Simulation summary

At the PBE+D3 level, tetragonal Rb2SnBrCl5 (#107) (remark: doubtful) shows a directionally averaged hole effective mass (harmonic mean) of 1.705 m₀.
At the PBEsol level, rhombohedral BeGePAs (#160) shows a K0 of 81 GPa.
According to r2SCAN, the MnP-type CrP(100) surface (#62) (8.0 Å film) has a total magnetic moment per atom of 0.75 Bohr magnetons per atom.
According to r2SCAN, rhombohedral CdZnSeTe (#160) has a computed electronic band gap of 1.09 eV.
According to LDA, the orthorhombic RhCo(100) surface (#59) (6.5 Å film) has a workfunction of 4.89 eV.
According to HSE06, orthorhombic Sr2CrO4Cl (#57) (remark: doubtful) has a computed largest gap near EF of 2.373 eV.
Experiment gives C (diamond, Fd-3m) a band gap of 5.47 eV (undoped). At the PBE0@PBE level, the (10-11) surface of lonsdaleite (C) (P63/mmc) (4.8 Å film, hydrogen-capped) shows a computed electronic band gap of 4.56 eV.
According to GFN1-xTB (tight binding), rhombohedral SnSi6C7 (#160) has a shear modulus (VRH average) of 125.7 GPa, an isotropic Young's modulus in the Voigt–Reuss–Hill (VRH) scheme of 312.0 GPa, a stiffness matrix element C11 of 397.3 GPa and a stiffness matrix element C12 of 127.0 GPa.
According to PET-OMAD-S+D3(BJ) (machine-learned potential), Y4ScInN6 (Cm) has a shear modulus (VRH average) of 112.9 GPa, an isotropic Young's modulus in the Voigt–Reuss–Hill (VRH) scheme of 277.9 GPa, a highest Γ-point phonon frequency of the simulation cell of 619.8 1/cm and an enthalpy of mixing ΔH_mix from the C2/m end members Sc5InN6 and Y5InN6 of 28.09 meV/atom.
When bulk Al2O3 (sapphire, R-3c) is measured, the band gap is 9.0 eV (300 K). According to HSE06@PBE, the rhombohedral Al2O3(11-20) surface (#160) (9.1 Å film) has a computed electronic band gap of 5.11 eV.
According to optB88-vdW, the (110) surface of ZnSnSb2 (I-42d) (6.7 Å film) (remark: doubtful: it includes the strain energy of another functional's geometry) has a specific surface energy of 0.60 J/m^2.
According to PBEsol, a (010)-cut slab of TiVS2 (about 12 Å thick (on the ordered crystal's own axes), with Zr for the outermost Ti) has a workfunction of 3.24 eV.
According to PET-OMAD-S (machine-learned potential), trigonal Ga3PAsSb (#156) has a mean atomic volume of 23.6 Å3/atom.
Experimentally, the (110) surface of TiO2 (P42/mnm) has an ionisation energy of 8.2 eV ((110) face). At the PBE0+D3(BJ)-ATM level, the (110) surface of rutile (TiO2) (6.5 Å film) shows an ionization energy of 8.98 eV.
At the PBEsol level, monoclinic RuCo5 (#12) shows an a of 12.93 angstrom, a unit cell dimension b of 2.493 angstrom, a unit-cell parameter c of 4.323 angstrom, a density of 10.01 g/cm^3, an avg. NN distance rNN of 2.447 angstrom and a lattice parameter β (conventional cell) of 109.5 degrees.
At the PBE level, the orthorhombic AuCuSn2(010) surface (#44) (10.7 Å film) shows an avg. NN distance rNN of 2.681 angstrom, an extent of the slab's atomic coordinates along the surface normal of 10.40 angstrom and a min. internuclear distance of 2.533 angstrom.
According to PBE, a neutral single vacancy (V_{Si}) in rhombohedral Si (#166) (under +1% of biaxial strain in the (111) plane, 32-atom cell) (remark: doubtful: the moment doesn't fit the electron count, so bands are partly filled on this k-mesh) has a computed energy gap between occupied and unoccupied states of 0.000 eV.
At the PBEsol level, GaVC2 (P63mc) shows an electron band mass of 0.64 m₀.
According to PBEsol, the α-MoB2(11-20) surface (4.5 Å film) has a workfunction of 5.26 eV.
In experiments on bulk PbCO3 (Pnma), the band gap is 4.4 eV. According to HSE06@PBE, the (010) surface of cerussite (PbCO3) (5.2 Å film) has a computed electronic band gap of 5.43 eV.
According to r2SCAN, sulfur replacing nitrogen (S_{N}) (site 4 of 4) in alpha-Si3N4 (1 in 16) (remark: doubtful: it includes the strain energy of another functional's geometry) has a substitutional energy of 5.34 eV.
At the PBEsol level, gallium replacing cobalt (Ga_{Co}) (next to 1 Co, 8 Fe and 3 Ni) in monoclinic Fe8Co5Ni3 (#10) (1 in 10) shows a density of states within about 0.4 eV of the Fermi energy of 1.103 states/eV per atom, a degree of spin polarisation around EF of -19.49 %, a M_tot per cell of 54.82 Bohr magnetons and a maximum site-projected spin moment of 2.434 Bohr magnetons.
According to PBE, a neutral oxygen monovacancy (V_{O}) (3-fold site) in trigonal Au2ZnSiO4 (#164) (32-atom cell, from the pure elements) has a defect formation enthalpy ΔHf of 6.13 eV.
At the PBEsol level, the trigonal FeCo2(0001) surface (#164) (6.1 Å film) shows a density of states within about 0.2 eV of the Fermi energy of 1.174 states/eV per atom, a degree of spin polarisation around EF of -51.20 % and a maximum site-projected spin moment of 2.371 Bohr magnetons.
According to MACE-MPA-0 (machine-learned potential), Hf4BNO2 (P2/m) has an enthalpy of mixing ΔH_mix from the R-3m end members Hf2BO and Hf2NO of -41.66 meV/atom.
According to LDA, trigonal ScGe2SbS5 (#156) has a mean atomic volume of 20.0 Å3/atom.
At the PBEsol level, monoclinic TaSb2 (#12) shows a mean atomic volume of 22.1 Å3/atom.
According to PBE, rhombohedral Al5PAs3Sb (#160) has a heat of formation of -0.41 eV atom⁻¹.
According to PBEsol, lead replacing barium (Pb_{Ba}) in fluorite-type BaF2 (1 in 8) has a substitutional energy of 4.71 eV.
At the PBEsol level, a (110)-cut slab of BeNi (about 11 Å thick, with Zn for the outermost Be) shows an avg. NN distance rNN of 2.231 angstrom, a z_max − z_min of the atomic positions of 10.44 angstrom and a minimum distance d_min from a substitution site to any atom in the rest of the slab of 2.369 angstrom.
Experimentally, Hf0.2Ti0.8N (alloy, Fm-3m) has a Young's modulus of 447 GPa (film, Berkovich nanoindentation). At the PET-MAD-S 1.6 (machine-learned potential) level, orthorhombic ordered Hf0.2Ti0.8N (#71) shows a shear modulus (VRH average) of 147.3 GPa and an isotropic Young's modulus in the Voigt–Reuss–Hill (VRH) scheme of 367.4 GPa.
According to PBE+D3(BJ), orthorhombic LaTe3 (#63) has a mean atomic volume of 31.1 Å3/atom.